GGA-PBEsol run on Fe2Pt3Ni3 (space group No. 115) finished: electronic density of states near the Fermi level (within about 0.2 eV) = 0.814 states/eV per atom, spin polarization near the Fermi level = -55.77 %, largest atomic spin magnetic moment = 3.191 Bohr magnetons
GGA-PBEsol run on face-centered cubic Ta finished: density ρ = 16.54 g/cm3, average nearest-neighbor distance = 2.951 Å, cell length a = 4.173 Å, avg. NN distance at the Ta site (12 neighbors) = 2.951 Å [measured: Ta (cubic, Im-3m): density 16.6 g/cm³]
PET-OMAD-S (machine-learned potential) run on AuCuSn2 (space group No. 164) finished: incompressibility = 85 GPa
BLYP run on TiSiO4 (space group F-43m) finished: calculated band-gap energy = 3.83 eV
GGA-PBE run on wolframite NiWO4, alternating spin-up and spin-down (100) planes finished: largest atomic spin magnetic moment = 1.495 Bohr magnetons, total energy minus that of the run with ferromagnetic starting moments = -31.03 meV per Ni atom [measured: NiWO4 (P2/c): ordered moment 2.25 μB (for Ni, by neutron diffraction, on a single crystal)]
HSE06@PBE run on GeSi3O8 (space group No. 5), under uniaxial strain of -1% in the [010] direction finished: calculated direct band gap = 6.748 eV
PBEsol+SOC run on Au3Bi (space group No. 225) (remark: without LO-TO splitting) finished: ω_max(Γ) = 82 cm⁻¹
GGA-PBE run on NaLiNb2O6 (space group No. 146), (0001) in-plane biaxial strain of +1.5% (remark: doubtful) finished: hole effective mass (harmonic mean over directions) = 2.984 mₑ